Computed values

According to r2SCAN, Eu3SnO (Pm-3m) has a net magnetization of 4.2 Bohr magnetons per atom.
According to derived from VASP (r²SCAN) and from the RPA on formation and cohesion (on r²SCAN's orbitals), rhombohedral Ti2Ni2Be15 (No. 166) has a RPA correction to the DFT formation energy of 0.02 eV per atom.
At the HSE06 level, RaSiN2 (Cmce) shows a calculated E_g of 3.8 eV.
At the r2SCAN level, triclinic Y13Co2 (No. 2) shows a G of 23 GPa and a modulus of elasticity of 58 GPa.
According to r2SCAN, tetragonal La4Au2O (No. 139) has a K_0 of 72 GPa.
At the r2SCAN level, a hexagonal ScMgIn(0001) slab (No. 194) shows a workfunction of 3.7 eV.
At the PBEsol level, the (20-3) surface of BaN2 (C2/c) shows a workfunction of 2.1 eV.
According to r2SCAN, an orthorhombic Pd4TlAs3(112) slab (No. 44) has a surface energy σ of 0.7 J/m2.
At the r2SCAN level, cubic ScNi4Cu (No. 216) shows a G of 82 GPa and a modulus of elasticity of 209 GPa.
At the rev-vdW-DF2 level, PdThTe2 (P3m1) shows a formation energy of -0.9 eV per atom.
According to r²SCAN+rVV10, rhombohedral MgCN2 (No. 166) has a K_0 of 109 GPa.
At the r2SCAN level, tetragonal PrFe4B4 (No. 86) shows a cell volume per atom of 11 Å^3/atom.
According to r²SCAN+DMFT at 600 K, paramagnetic, tetragonal ZnNi2O4 (No. 88) has a largest single-axis instantaneous local moment from dynamical mean-field theory of 1.31 μB and a maximum persistent local moment μ_loc (one Cartesian component, paramagnetic DMFT) of 0.97 μB.
According to r2SCAN, Ag2Mo3Te3O16 (C2) has a formation energy of -1.5 eV per atom.
According to r2SCAN, cubic ScGa (No. 221) has a cell volume per atom of 19 Å^3/atom. Experiment gives ScGa (Cmcm) a volume of 19.98 Å³/atom (diffraction).
According to AFQMC on cohesion (with the RPA's size correction), CaAl2Se2S2 (Cccm) has an auxiliary-field QMC cohesive energy E_coh of 4.433 eV per atom and a correlation fraction of the cohesive energy (E_coh^corr/E_coh) of 32 %.